Compound & Symmetry & Case & experiment & Functional & Remark & Result \\
\hline
hexagonal Ba$_{2}$CaCl$_{6}$ & P$\bar{6}$2m & - & - & PBE0-1/3+SOC & - & calculated lowest direct band-gap energy E$_{dir}$ 6.787 eV; Hill-averaged shear modulus G$_{H}$ 16.50 GPa; E$_{Hill}$ 43.41 GPa; elastic constant C$_{11}$ 60.02 GPa; elastic constant C$_{12}$ 33.55 GPa; elastic constant C$_{13}$ 26.96 GPa \\
monoclinic Mg$_{3}$ZnSeTe$_{3}$ & Cm & under biaxial strain of -0.75% in the (100) plane & - & HSE06 hybrid DFT & - & calculated bandgap 2.52 eV \\
monoclinic NiPt$_{5}$Cu$_{4}$Ga$_{2}$ & C2/m & under 12 GPa & - & HSE06 hybrid DFT & - & electronic DOS in a window of about ±0.4 eV centered on the Fermi energy 0.255 states/eV per atom \\
cubic CeO$_{2}$ & - & ε_[110] = +0.8%, uniaxial & unstrained CeO2 (cubic fluorite, Fm-3m): smallest direct gap = 3.27 eV (powder, UV-vis absorption) & HSE06 hybrid DFT & - & calculated lowest direct band-gap energy E$_{dir}$ 3.634 eV \\
triclinic CdAl$_{2}$SeTe$_{3}$ & P1 & - & - & MACE-MPA-0 (machine-learned potential) & - & volume per atom 32.2 Å^3/atom \\
trigonal AgSnGaF$_{6}$ & P3 & - & - & ωB97X & - & calculated bandgap 9.88 eV \\
hexagonal BaCdOSe & P6$_{3}$mc & under biaxial strain of +0.75% in the (0001) plane & - & r2SCAN meta-GGA & without LO-TO splitting & top zone-centre optical mode 510 cm-1 \\
monoclinic SnSb$_{2}$O$_{6}$ & C2/c & - & - & HSE06 hybrid DFT & - & volume per atom 12.8 Å^3/atom \\
tetragonal ZrV$_{2}$B$_{2}$ & I4/mmm & - & - & SevenNet-0 (machine-learned potential) & - & lowest optical phonon frequency at Γ (imaginary shown as negative) 128.8 cm-1 \\
orthorhombic TiCrSi$_{4}$C$_{6}$ & Pmm2 & - & - & MACE-MPA-0 (machine-learned potential) & - & formation energy from the elements -0.10 eV/atom \\
tetragonal ordered Ta$_{0.125}$Nb$_{0.875}$ & P4/mmm & constrained to the TaW$_{7}$ lattice & - & HSE06 hybrid DFT & - & electronic DOS in a window of about ±0.2 eV centered on the Fermi energy 1.054 states/eV per atom \\
orthorhombic Fe$_{5}$Ga & Cmmm & +1.6% biaxial strain in (001), no Poisson relaxation & - & MS-PBEl & - & net magnetic moment μ 2.10 μB/atom \\
hexagonal YHfPt$_{4}$Ge$_{2}$ & P$\bar{6}$m2 & - & - & WC & - & calculated bandgap 0.00 eV \\
Sn3Ge5 & P-43m & - & - & DFT-LDA & - & lowest optical phonon frequency at Γ (imaginary shown as negative) 56.99 cm-1 \\
monoclinic Sc$_{5}$Pd & C2/m & - & - & PET-MAD-S 1.6 (machine-learned potential) & - & incompressibility 59 GPa \\
AgCuAl6 & Fm-3m & - & - & DFT-LDA & - & incompressibility 101 GPa \\
AuAgSn4 & P4/mmm & - & - & HSE06 hybrid DFT & - & volume per atom 25.5 Å^3/atom \\
ZrAu4 & I4/m & on the lattice of TiAu4 & - & DFT (PBEsol) & - & electronic DOS in a window of about ±0.2 eV centered on the Fermi energy 0.379 states/eV per atom \\
cubic FrPbF$_{3}$ & Pm$\bar{3}$m & - & - & r2SCAN+rVV10 & - & volume per atom 22.4 Å^3/atom \\
Ni3Si & Pm-3m & +1% uniaxial strain along [110] & - & HSE06 hybrid DFT & - & lowest optical phonon frequency at Γ (imaginary shown as negative) 197.5 cm-1 \\
Ca4BiTe2Br & I4/mmm & at 2 GPa & - & DFT (PBEsol) & - & volume per atom 29.5 Å^3/atom \\
rhombohedral MgCd$_{3}$ZnTe$_{5}$ & R3m & - & - & r2SCAN meta-GGA & - & volume per atom 33.6 Å^3/atom \\
monoclinic Ti$_{3}$Mo$_{2}$WB$_{6}$ & C2 & - & - & MACE-MPA-0 (machine-learned potential) & - & lowest optical phonon frequency at Γ (imaginary shown as negative) 165.3 cm-1 \\
tetragonal NaYW$_{2}$O$_{8}$ & I$\bar{4}$ & - & - & r2SCAN0 & - & calculated bandgap 6.64 eV \\